Computed values

Formula	Symmetry	Case	Method	Remark	Result	experiment
HfTaNbC<sub>2</sub>	Imm2	+2% biaxial strain in the (001) plane, other dimensions held	hybrid DFT (HSE06)	-	DOS within ~0.2 eV of E<sub>F</sub> 0.259 states/eV per atom; strain energy 21.10 meV/atom; avg. in-plane stress (+ = tension) 11.49 GPa	-
ordered Zn<sub>2</sub>Sn<sub>0.5</sub>Si<sub>0.5</sub>O<sub>4</sub>	I-4	-	MACE-MPA-0 (machine-learned potential)	-	volume 12.9 Å³/atom	-
Zn4SeS2Te	Cm	+1.2% uniaxial strain along [100]	r²SCAN+D4	-	volume 22.4 Å³/atom	-
CaZr<sub>2</sub>Pt<sub>2</sub>	I4/mmm	-	hybrid DFT (HSE06)	-	formation enthalpy -0.94 eV/atom	-
Lu<sub>3</sub>InS<sub>6</sub>	R3	-	DFT (PBEsol)	without LO-TO splitting	highest optical phonon frequency at Γ 332 1/cm	-
MgNiO<sub>2</sub>	I4<sub>1</sub>/amd	+2% biaxial strain in the (001) plane, other dimensions held	DFT (r2SCAN)	not the ground state	net magnetic moment μ 0.50 μB/atom	-
Cs<sub>4</sub>RbCuO<sub>2</sub>Te	P4/mmm	+2.25% shear strain between [110] and [001]	hybrid DFT (HSE06)	-	computed lowest direct bandgap 1.977 eV; strain energy 0.322 meV/atom; shear stress component 0.124 GPa	-
BaCaBeSb<sub>2</sub>	Cmc2<sub>1</sub>	-	DFT (r2SCAN)	-	longest Be bond length in the first coordination shell 2.700 angstrom	-
CuAgIn2Se2Te2	P1	+2.25% shear strain between [010] and [100]	DFT (r2SCAN)	-	strain energy 1.141 meV/atom; shear stress component 0.564 GPa	-
HgSnBi<sub>2</sub>	I-42d	-	DFT (r2SCAN)	-	computed electronic band gap 0.00 eV	-
FrPtF<sub>6</sub>	R-3m	+1% biaxial strain in the (0001) plane	DFT (r2SCAN)	doubtful: two programs disagree under PBEsol	a 5.827 angstrom; c lattice constant 15.69 angstrom; (0001) out-of-plane strain -1.005 %	-
Zr2MnFeRu4	I4/mmm	-	DFT (PBEsol)	without LO-TO splitting	highest optical phonon frequency at Γ 274 1/cm	-
MgZr3N	Pmmm	-3.6% biaxial strain in the (100) plane, other dimensions held	DFT (PBEsol)	without LO-TO splitting	highest optical phonon frequency at Γ 682 1/cm	-
NbVAu<sub>2</sub>	P4/mmm	+1.5% biaxial strain in the (110) plane	DFT (r2SCAN)	-	a 3.945 angstrom; c lattice constant 4.245 angstrom; volumetric mass density 13.52 g cm⁻³; ⟨d<sub>NN</sub>⟩ 2.744 angstrom; minimum distance from V to its nearest neighbors 2.744 angstrom; longest V bond length in the first coordination shell 2.898 angstrom	-
RuTe<sub>5</sub>	Cmmm	at 1.5 GPa	rVV10	-	DOS within ~0.2 eV of E<sub>F</sub> 0.695 states/eV per atom	-
HgInPTe	R3m	-	PET-MAD-S 1.6 (machine-learned potential)	-	volume 29.9 Å³/atom	-
Ti<sub>5</sub>Ag<sub>3</sub>	P-4m2	-	DFT (PBEsol)	-	net magnetic moment μ 0.14 μB/atom	-
inverse Heusler Fe<sub>2</sub>NiGa	-	-	DFT (PBEsol)	-	volume 11.4 Å³/atom	Fe2NiGa (Fm-3m): volume = 12.07 Å³/atom (diffraction)
BaCaMg	Imma	-	PET-MAD-S 1.6 (machine-learned potential)	without LO-TO splitting	highest optical phonon frequency at Γ 197 1/cm	-
La<sub>2</sub>Al<sub>2</sub>S	R-3m	-	hybrid DFT (HSE06)	without LO-TO splitting	highest optical phonon frequency at Γ 418 1/cm	-
ordered MgS<sub>0.8</sub>Te<sub>0.2</sub>	I-4m2	-	DFT (r2SCAN)	-	volume 24.6 Å³/atom	-
ordered Zn<sub>0.5</sub>Cd<sub>0.5</sub>Ti<sub>2</sub>O<sub>5</sub>	Amm2	-	SG4	doubtful	CBM effective mass 1.54 m_0	-
AgHBrI	Pm	-	DFT (PBEsol)	-	formation enthalpy -0.25 eV/atom	-
InGaAl2Sb4	Amm2	-	DFT (r2SCAN)	-	volumetric mass density 4.909 g cm⁻³; ⟨d<sub>NN</sub>⟩ 2.685 angstrom; a 4.429 angstrom; length of lattice vector b 8.866 angstrom; c lattice constant 12.50 angstrom; mean bond length between the Sb site and its 4 nearest neighbours 2.712 angstrom	-